Computed values

Zr2P2O (C2/m) (-1% biaxial strain in the (100) plane) was studied in DFT-r2SCAN, where its mean atomic volume equals 18.7 Å³ per atom.

Within DFT-r2SCAN, cubic AlLiMoOs (F-43m) ((001) plane strained biaxially by -2.4%) is found to have a mean atomic volume of 13.5 Å³ per atom.

CdIn2Te2Se2 (C2) was studied in DFT-r2SCAN, where its calculated minimum vertical band gap equals 1.202 eV.

rhombohedral GaInN2 (R3m) (P = 8 GPa) was studied in DFT-HSE06, where its calculated Eg equals 1.44 eV. When In0.5Ga0.5N (alloy, wurtzite, P63mc) is measured, the band gap is 1.75 eV (film, 295 K, optical absorption).

Within DFT-HSE06, La2SbTe (R-3m) is found to have a N(E) within ~0.2 eV of EF of 0.367 states/eV per atom, an average Fermi velocity of 7.029 10⁵ m/s, an isotropic shear modulus μ (Hill approximation) of 30.47 GPa, a Hill Young's modulus EH of 77.61 GPa, an elastic constant C11 of 97.01 GPa and an elastic constant C12 of 31.17 GPa.

B19 AuTi (Pmma) ((001) plane strained biaxially by +1%) was studied in AM05, where its mean atomic volume equals 16.5 Å³ per atom. As measured, unstrained AuTi (Pm-3m) has a volume of 17.23 Å³/atom (diffraction).

tetragonal Mo6NbTa (P4/mmm) ((100) plane strained biaxially by +2%) was studied in DFT-r2SCAN, where its mean atomic volume equals 16.5 Å³ per atom.

Within DFT (LDA), CsCl-type CoTi (+2.25% shear, axes [001] and [110]) is found to have a magnetic moment of 0.00 μB per atom.

CaAlPO (P63mc) was studied in PET-MAD-S 1.6+D3(BJ) (machine-learned potential), where its compression modulus equals 85 GPa.

Within DFT-HSE06, tetragonal AlIr2VY (I-4m2) is found to have a formation enthalpy of -0.85 eV/atom.

Within r2SCAN+rVV10, α-OPb (uniaxial ε_[001] = +3%, ε⊥ = 0) is found to have a nearest-neighbor distance averaged over all atoms of 2.324 Å, a distance from oxygen to the closest atom in its first coordination shell of 2.324 Å and a distance from O to its farthest first-shell neighbor of 2.324 Å.

Within DFT-HSE06, trigonal BaLaPd2Sb2 (P-3m1) is found to have a N(E) within ~0.2 eV of EF of 0.252 states/eV per atom.

hexagonal LaRuZn (P-6m2) was studied in LAK (remark: doubtful: it includes the strain energy of another functional's geometry), where its formation enthalpy equals -0.21 eV/atom.

cubic BaCaO6ScTa (F-43m) was studied in DFT (LDA) (remark: doubtful: the cell and its end members may not have kept one structure), where its energy relative to the composition-weighted average of Ba2ScTaO6 and Ca2ScTaO6 in their Fm-3m forms equals 9.543 meV per atom.

GaAlB2As2P2 (Pm) was studied in PET-OMat-S (machine-learned potential), where its formation enthalpy equals -0.07 eV/atom.

Within rVV10, trigonal Hf3Se4Te2 (P-3m1) is found to have a compression modulus of 32 GPa.

Within DFT (LDA), Al3GaN4 (P63mc) (remark: doubtful: it includes the strain energy of another functional's geometry) is found to have an energy relative to the composition-weighted average of AlN and GaN in their P63mc forms of 2.308 meV per atom.

Within DFT (LDA), scheelite-type O4VY ([001] axis strained uniaxially by -1%) is found to have a calculated minimum vertical band gap of 2.726 eV. Measurements on unstrained O4VY (I41/amd) find a band gap of 3.7 eV (phosphor host, Eu activated).

monoclinic AlAtSe (C2/m) was studied in HSE06+D3(BJ), where its mean atomic volume equals 31.0 Å³ per atom.

TiPtSi (F-43m) was studied in vdW-DF-cx (remark: doubtful: it includes the strain energy of another functional's geometry), where its relative energy vs. the Pnma polymorph equals 105.8 meV per atom.

hexagonal Al3Ge2LiY3 (P-62m) was studied in DFT-HSE06, where its formation enthalpy equals -0.70 eV/atom.

Within DFT-r2SCAN, hexagonal AlAs3GaIn (P63mc) is found to have an electron effective mass of 0.06 m_0.

Within DFT-PBEsol, rhombohedral CdLiP (R-3m) (remark: without LO-TO splitting) is found to have a highest optical phonon frequency at Γ of 351 cm⁻¹.

Pt3Au2Cu (P-3m1) (-0.5% uniaxial strain along [1-100]) was studied in EAM (force field), where its minimum optical phonon frequency ω_min at the Γ point (imaginary modes negative) equals 30.02 cm⁻¹.